- DyNiSb (dysprosium nickel antimonide) in F-43m, at the r²SCAN equilibrium geometry: G₀W₀@PBE (remark: 4f levels left out) theoretical band gap Eg 0.4 eV; vs measured: band gap 0.13 eV (quoted experiment)
- BiRhS (bismuth rhodium sulfide) in P2_13: GW (G₀W₀@r²SCAN) theoretical band gap Eg 0.8 eV
- K3Na2AlF9 in P-3m1: hybrid DFT (HSE06) theoretical band gap Eg 0.2 eV
- RhPSe in P2_13: GW (G₀W₀@r²SCAN) theoretical band gap Eg 1.6 eV
- wurtzite ZnO in P63mc, on the r2SCAN structure: G₀W₀@r²SCAN, plus r²SCAN's shift by spin-orbit coupling theoretical band gap Eg 3.1 eV; vs measured: band gap 3.4 eV (0 K)
- spinel ZFO: B3LYP theoretical band gap Eg 2.8 eV; vs measured: band gap 1.9 eV (spinel)
- Na3PaPu2Se6 (sodium protactinium plutonium selenide) in C2/m: hybrid DFT (HSE06) theoretical band gap Eg 0.4 eV
- SrYCuSeS2 in Cmcm: GW (G₀W₀@r²SCAN) theoretical band gap Eg 2.6 eV
- Ba5Ge2Bi in I4/mcm: DFT (r2SCAN) theoretical band gap Eg 0.1 eV
- EuCu(SeO3)2 in C2/c: hybrid DFT (HSE06) theoretical band gap Eg 0.1 eV
- Ag2GeTe2Se in Cmc2_1: GW (G₀W₀@HSE06) theoretical band gap Eg 0.9 eV
- GdYCr2O8 (gadolinium yttrium chromium oxide) in I-4m2: hybrid DFT (HSE06) theoretical band gap Eg 1.8 eV
- SrAgP (strontium silver phosphide) in P6_3/mmc: GW (G₀W₀@r²SCAN) theoretical band gap Eg 0.9 eV
- bromargyrite (silver(I) bromide), at the r²SCAN equilibrium geometry: evGW0 theoretical band gap Eg 2.8 eV; vs measured: band gap 2.5 eV (powder, UV-vis diffuse reflectance)
- platinum diselenide in P-3m1, at the r²SCAN equilibrium geometry: G₀W₀@PBE theoretical band gap Eg 0.7 eV; vs measured: PtSe2 (1T, P-3m1): band gap 0.62 eV (film, bilayer, scanning tunneling spectroscopy)
- Cr2MnSbO8 in Cmmm: hybrid DFT (HSE06) theoretical band gap Eg 0.4 eV
- Ra3Re2O9 in R-3m: hybrid DFT (HSE06) theoretical band gap Eg 0.4 eV
- Ag2NpBr6 (silver neptunium bromide) in P-31m: hybrid DFT (HSE06) theoretical band gap Eg 2.2 eV
- C6H4CuN5 in P-1: GW (G₀W₀@r²SCAN) theoretical band gap Eg 3.3 eV
- Cs2LiMnBr6 in P-3m1: hybrid DFT (HSE06) theoretical band gap Eg 0.2 eV
- Ba4RhPd in C2/c: r²SCAN+rVV10 theoretical band gap Eg 0.0 eV
- Li4Pu3TiS8 (lithium plutonium titanium sulfide) in C2/m: hybrid DFT (HSE06) theoretical band gap Eg 1.6 eV
- Na2Cu2ZrS4 in C2/m: GW (G₀W₀@HSE06) theoretical band gap Eg 1.1 eV